{"formula": "rhombohedral ZnSiN2 (zinc silicon nitride)", "sg": "R-3m", "xc": "r²SCAN", "volume per atom [Å^3/atom]": 8.5}
{"formula": "Al3As2Sb", "sg": "Imm2", "case": "+3% biaxial strain in the (010) plane", "xc": "PBEsol", "volume per atom [Å^3/atom]": 26.0}
{"formula": "face-centered cubic iridium", "case": "-0.75% uniaxial strain along [111]", "xc": "PBEsol", "volume per atom [Å^3/atom]": 14.0, "experiment": "unstrained Ir (Fm-3m): volume = 14.15 Å³/atom (diffraction)"}
{"formula": "Ba2TaNbO6", "sg": "Fm-3m", "xc": "r²SCAN", "volume per atom [Å^3/atom]": 13.8}
{"formula": "CaYAu2Ga4", "sg": "Amm2", "xc": "PBEsol", "volume per atom [Å^3/atom]": 18.8}
{"formula": "Ba2AuP", "sg": "R-3m", "xc": "PBEsol+D3", "volume per atom [Å^3/atom]": 34.3}
{"formula": "tetragonal InGa2Al2As5", "sg": "I-4m2", "case": "+3% uniaxial strain along [110]", "xc": "GFN1-xTB (tight binding)", "volume per atom [Å^3/atom]": 23.6}
{"formula": "W3VSi2C6", "sg": "P3m1", "xc": "HSE06", "volume per atom [Å^3/atom]": 11.6}